First-principles data

1. In3GaP3As in Pm: HSE06 calculated energy band gap 1.2 eV
2. BaSb in P-6m2: MVS calculated energy band gap 0.7 eV
3. Sr₂CdI₆ in P3̄1m, #162, at a pressure of 1.5 GPa: rev-vdW-DF2 (remark: without LO-TO splitting) top zone-centre optical mode 156 cm^-1
4. 4H hexagonal Ag, uniaxial [112̄0] strain of +1.2%: r²SCAN wavenumber of the lowest-lying optical phonon at the Brillouin zone centre (negative if imaginary) 48.98 cm^-1
5. LiBaAs in P6₃/mmc, #194: PET-MAD-S 1.6 (machine-learned potential) volume per atom 27 Å³ per atom
6. BaCu₂TiO₃Se in P1, #1: PBEsol ε(0) 12
7. HgTl₂PbCl₄ in C2/m, #12: LDA calculated energy band gap 1.8 eV
8. TiVC₂ in P6̄m2, #187: LDA E_form -0.5 eV per atom
9. Ni2Ag5 in C2/m: PBEsol (remark: without LO-TO splitting) top zone-centre optical mode 203 cm^-1
10. Ag₂ZnSiS₃Se in Cm, #8, with the lattice vectors of Ag₂CdSiS₃Se: HSE06 average nearest-neighbor distance ⟨d_NN⟩ 2.326 Å, average distance from the Zn site to its 4 nearest neighbors 2.498 Å
11. RhPTe in P2₁3, #198: LDA direction-averaged hole mass m_h (harmonic mean) 0.289 m₀
12. Cs₂HfBr₆ in P3̄m1, #164: r²SCAN D_calc 4.697 g/cm3, average nearest-neighbor distance ⟨d_NN⟩ 2.889 Å, lattice parameter a 7.672 Å, lattice parameter c 6.406 Å, shortest interatomic distance involving Hf 2.617 Å
13. ordered Ca₂Mg₀.₅Cd₀.₅Pd₂ in C2/m, #12: HSE06 density of electronic states g(E) within roughly 0.4 eV on either side of the Fermi level 0.355 states/eV per atom, alloy formation enthalpy from the Immm parent compounds Ca₂MgPd₂ and Ca₂CdPd₂ 0.083 meV per atom
14. Ge2As2S2Te3 in R3m: rVV10 wavenumber of the lowest-lying optical phonon at the Brillouin zone centre (negative if imaginary) -81.46 cm^-1
15. In5AlAs3Sb3 in P3m1: PBEsol (remark: without LO-TO splitting) top zone-centre optical mode 344 cm^-1
16. Au₃Cu in I4/mmm, #139: PET-OMAD-S (machine-learned potential) wavenumber of the lowest-lying optical phonon at the Brillouin zone centre (negative if imaginary) 79.41 cm^-1
17. TaPdSi in P6̄2m, #189, with the lattice vectors of ZrPdSi: HSE06 calculated energy band gap 0.0 eV
18. KAlSe₂ in C2, #5: r²SCAN ε(0) 7
19. PbSi₅ in C2/m, #12, +2.4% (001) biaxial strain, out-of-plane dimension fixed: PET-OMAD-S (machine-learned potential) ΔE vs. the undeformed cell 13.20 meV per atom, half-trace of the in-plane stress tensor (compression negative) 3.688 GPa
20. IrCu₂ in P6̄2m, #189: MACE-MPA-0 (machine-learned potential) E_form 0.2 eV per atom
21. ScPtAgIn in F4̄3m, #216: BEEF-vdW wavenumber of the lowest-lying optical phonon at the Brillouin zone centre (negative if imaginary) 75.05 cm^-1
22. Al₂O₃ in Cmc2₁, #36, biaxially strained by +2% in the (001) plane: r²SCAN lattice parameter a 9.870 Å, lattice parameter b 5.620 Å, lattice parameter c 4.868 Å, D_calc 2.508 g/cm3, average nearest-neighbor distance ⟨d_NN⟩ 1.734 Å, shortest O–neighbor distance in the first coordination shell 1.694 Å; vs experiment: unstrained Al2O3 (phase not stated): density 3.99 g/cm³ (298 K, hexagonal)
23. YCo2SiSb in I4mm: r²SCAN+SOC net spin moment 0.3 μB per atom
24. WIrTiAl in F4̄3m, #216, with the lattice vectors of NbIrTiAl: PBEsol density of electronic states g(E) within roughly 0.2 eV on either side of the Fermi level 1.273 states/eV per atom, mean carrier speed at the Fermi energy 2.970 10⁵ m/s, spin polarisation in the vicinity of the Fermi level -5.03 %, largest atomic spin magnetic moment 0.320 Bohr magnetons
25. ordered Sc₁.₅In₀.₅YN₃ in Pmmm, #47: r²SCAN volume per atom 13 Å³ per atom
26. Na4OBr2 in I4/mmm: r²SCAN volume per atom 21 Å³ per atom; vs experiment: volume 21.77 Å³/atom (diffraction)
27. VW in Amm2, on the lattice of TiW: r²SCAN (remark: doubtful) density of electronic states g(E) within roughly 0.2 eV on either side of the Fermi level 1.093 states/eV per atom
28. tetragonal YC₂ in I4/mmm, #139, biaxially strained by +1% in the (001) plane: HISS wavenumber of the lowest-lying optical phonon at the Brillouin zone centre (negative if imaginary) 320.4 cm^-1
29. ilmenite-type LiAsO₃: PBEsol wavenumber of the lowest-lying optical phonon at the Brillouin zone centre (negative if imaginary) 199.8 cm^-1, average lattice thermal conductivity at 300 K 19.38 W m-1 K-1, lattice thermal conductivity κ_⊥ (normal to c) at 300 K 26.02 W m-1 K-1, phonon thermal conductivity along the c-axis at 300 K 6.110 W m-1 K-1, mean phonon thermal conductivity κ_ph at 300 K, excluding phonon-isotope scattering 19.46 W m-1 K-1
30. wolframite-type NiMoO₄, biaxially strained by +1% in the (010) plane: r²SCAN (remark: not the ground state) calculated energy band gap 1.3 eV; vs experiment: unstrained NiMoO4 (P2/c): band gap 1.7 eV (polycrystal, 295 K, optical reflectance edge)
31. Ti8Si5C in I-4: r²SCAN (remark: without LO-TO splitting) top zone-centre optical mode 542 cm^-1
32. Ru2C in Pnnm: PBEsol E_form 0.3 eV per atom